Simulation summary

Q: What does PBEsol give for ordered AlAs0.75P0.25 (space group P-43m, No. 215)?
A: The empirical-model Hv is 6.179 GPa, the polycrystalline longitudinal sound velocity is 6.203 km s⁻¹, the S-wave velocity of the polycrystalline material is 3.475 km s⁻¹ and the Debye temperature from elastic constants is 409.2 K.

Q: What does PBE give for B4P3N (space group P-43m, No. 215)?
A: The empirical-model Hv is 27.50 GPa, the polycrystalline longitudinal sound velocity is 11.86 km s⁻¹, the S-wave velocity of the polycrystalline material is 7.724 km s⁻¹ and the Debye temperature from elastic constants is 1162 K.

Task: estimate the PET-OMAD-S (machine-learned potential) result for cubic InP (space group F-43m, No. 216).
Answer: empirical-model Hv 4.773 GPa, polycrystalline longitudinal sound velocity 4.709 km s⁻¹, S-wave velocity of the polycrystalline material 2.576 km s⁻¹ and Debye temperature from elastic constants 290.9 K
Experiment gives it a Knoop hardness of 5.4 GPa, a longitudinal speed of sound of 4.99 km/s, a transverse speed of sound of 3.1 km/s (zincblende, 300 K) and a Debye temperature of 321 K (zincblende, 0 K).

Q: What does PBEsol give for AlB5N6 (space group P31m, No. 157)?
A: The empirical-model Hv is 41.70 GPa, the polycrystalline longitudinal sound velocity is 14.26 km s⁻¹, the S-wave velocity of the polycrystalline material is 8.900 km s⁻¹ and the Debye temperature from elastic constants is 1560 K.

Task: estimate the PBEsol result for ordered In0.75Ga0.25Sb (space group P-43m, No. 215).
Answer: empirical-model Hv 3.370 GPa, polycrystalline longitudinal sound velocity 3.632 km s⁻¹, S-wave velocity of the polycrystalline material 1.986 km s⁻¹ and Debye temperature from elastic constants 205.4 K

Task: estimate the PET-OMAD-S (machine-learned potential) result for 3C-GaP.
Answer: empirical-model Hv 6.812 GPa, polycrystalline longitudinal sound velocity 5.773 km s⁻¹, S-wave velocity of the polycrystalline material 3.294 km s⁻¹ and Debye temperature from elastic constants 400.8 K
Experiment gives it a microindentation hardness of 9.2 GPa (300 K), a longitudinal speed of sound of 6.32 km/s (298 K), a transverse speed of sound of 3.75 km/s and a Debye temperature of 460 K (zincblende, 300 K).

Q: What does GFN1-xTB (tight binding) give for B2PN (space group Cm, No. 8)?
A: The empirical-model Hv is 27.09 GPa, the polycrystalline longitudinal sound velocity is 12.30 km s⁻¹, the S-wave velocity of the polycrystalline material is 7.595 km s⁻¹ and the Debye temperature from elastic constants is 1204 K.

Q: What does LDA give for ordered AlSb0.25As0.75 (space group P-43m, No. 215)?
A: The empirical-model Hv is 5.965 GPa, the polycrystalline longitudinal sound velocity is 5.531 km s⁻¹, the S-wave velocity of the polycrystalline material is 3.155 km s⁻¹ and the Debye temperature from elastic constants is 363.1 K.

Task: estimate the PBEsol result for Si4Ge3C (space group P-43m, No. 215).
Answer: empirical-model Hv 9.780 GPa, polycrystalline longitudinal sound velocity 6.846 km s⁻¹, S-wave velocity of the polycrystalline material 4.042 km s⁻¹ and Debye temperature from elastic constants 509.5 K

Task: estimate the LDA result for ordered AlSb0.75As0.25 (space group P-43m, No. 215).
Answer: empirical-model Hv 4.923 GPa, polycrystalline longitudinal sound velocity 4.950 km s⁻¹, S-wave velocity of the polycrystalline material 2.773 km s⁻¹ and Debye temperature from elastic constants 306.9 K

Task: estimate the GFN1-xTB (tight binding) result for B8P7N (space group P3m1, No. 156).
Answer: empirical-model Hv 22.24 GPa, polycrystalline longitudinal sound velocity 11.23 km s⁻¹, S-wave velocity of the polycrystalline material 7.053 km s⁻¹ and Debye temperature from elastic constants 1036 K